DFT results

At the PET-OMat-S (machine-learned potential) level, diamond cubic Sn shows a volume of 36.8 Å³/atom. Experimentally, it has a volume of 34.19 Å³/atom (diffraction). At the rev-vdW-DF2 level, hexagonal Ge2Sb2Te5 in P-3m1 shows a volume of 30.1 Å³/atom. According to PET-OMAD-S (machine-learned potential), ordered TiGa0.5Al0.5 in Pmmm (under biaxial strain of +2% in the (001) plane) has a volume of 15.8 Å³/atom. According to DFT-r2SCAN, ZB InP has a volume of 25.7 Å³/atom. Measurements on InP (F-43m) find a volume of 25.27 Å³/atom (diffraction). At the DFT-PBE level, YLuTa2O8 in P2 shows a volume of 12.5 Å³/atom. At the r2SCAN+rVV10+SOC level, tetragonal perovskite TiBaO3 shows a volume of 12.8 Å³/atom. In the lab, it shows a volume of 12.85 Å³/atom (diffraction). At the DFT-PBE level, CsCl-type RuTi shows a volume of 14.6 Å³/atom. Measurements on it find a volume of 14.47 Å³/atom (diffraction). According to SevenNet-l3i5+D3(BJ) (machine-learned potential), Rb3TaO8 in I-42m has a volume of 17.0 Å³/atom. Measurements on it find a volume of 16.76 Å³/atom (diffraction). At the DFT-PBE level, PbLi2 in Fd-3m shows a volume of 21.2 Å³/atom. According to PET-OMat-S (machine-learned potential), Zn6WTi in P4/mmm (under biaxial strain of +2% in the (001) plane) has a volume of 15.0 Å³/atom. According to PET-MAD-S 1.6 (machine-learned potential), GaAu4La2Sb in R-3m (under biaxial strain of +1.2% in the (10-10) plane) has a volume of 23.1 Å³/atom. According to DFT-r2SCAN, monoclinic Na2CO3 has a volume of 11.2 Å³/atom. Experimentally, it has a volume of 11.56 Å³/atom (295 K, diffraction). According to DFT-PBE, ZrHfAl4C5 in R3m (under biaxial strain of -3% in the (11-20) plane) has a volume of 11.5 Å³/atom. At the PET-OMat-S (machine-learned potential) level, LaTaO4 in P-4m2 shows a volume of 12.7 Å³/atom. In experiments on LaTaO4 (Cmc21), the volume is 13.61 Å³/atom (diffraction). According to PET-MAD-S 1.6 (machine-learned potential), Zn3Ba2As2O2 in I4/mmm (under biaxial strain of +1.5% in the (100) plane) has a volume of 19.6 Å³/atom. At the PET-OMAD-S (machine-learned potential) level, Ag2Cu3InSn2 in Pm shows a volume of 17.5 Å³/atom. At the rigid-ion Morse (force field) level, NiO in R-3m (under biaxial strain of +2% in the (0001) plane) shows a volume of 9.4 Å³/atom. When unstrained NiO (Fm-3m) is measured, the volume is 9.11 Å³/atom (diffraction). According to DFT-PBEsol, Cu3CdO4 in P3m1 has a volume of 12.2 Å³/atom. At the MACE-MPA-0 (machine-learned potential) level, HgZnSSe in R3m shows a volume of 25.3 Å³/atom. According to CHGNet 0.3.0 (machine-learned potential), PbB2GeO6 in R-3 (under biaxial strain of -0.5% in the (0001) plane) has a volume of 11.5 Å³/atom. At the revPBE level, NbWO4 in Cmmm shows a volume of 11.8 Å³/atom. According to PET-OMAD-S (machine-learned potential), VTiSi4 in F222 (under biaxial strain of -2% in the (100) plane) has a volume of 12.7 Å³/atom. At the DFT-PBE level, Sn2CGe in R3m shows a volume of 23.2 Å³/atom. According to DFT-PBEsol, ScSbO4 in I-4 has a volume of 26.3 Å³/atom. At the DFT-r2SCAN level, KLaRuO4 in I4mm (+1.5% biaxial strain in the (001) plane) shows a volume of 13.8 Å³/atom. At the DFT-PBEsol level, NbZrN2 in Imma (+1% uniaxial strain parallel to [100]) shows a volume of 11.2 Å³/atom. According to DFT-PBEsol, ordered In0.5Ga0.5N in P3m1 has a volume of 13.4 Å³/atom. At the PET-OMAD-S (machine-learned potential) level, Pb4AgSe4S4 in R3m shows a volume of 27.0 Å³/atom. At the DFT-PBEsol level, KLiTe2 in P63/mmc shows a volume of 33.8 Å³/atom. At the PBE+D3(BJ) level, CuI in P4/nmm shows a volume of 24.9 Å³/atom. Experimentally, CuI (F-43m) has a volume of 29.08 Å³/atom (diffraction). At the DFT-r2SCAN level, PbSb2O6 in P-31m shows a volume of 14.7 Å³/atom. Experimentally, it has a volume of 14.54 Å³/atom (diffraction). According to SevenNet-l3i5 (machine-learned potential), Ta2NbN3 in P-6 (-0.75% biaxial strain in the (10-10) plane) has a volume of 11.6 Å³/atom.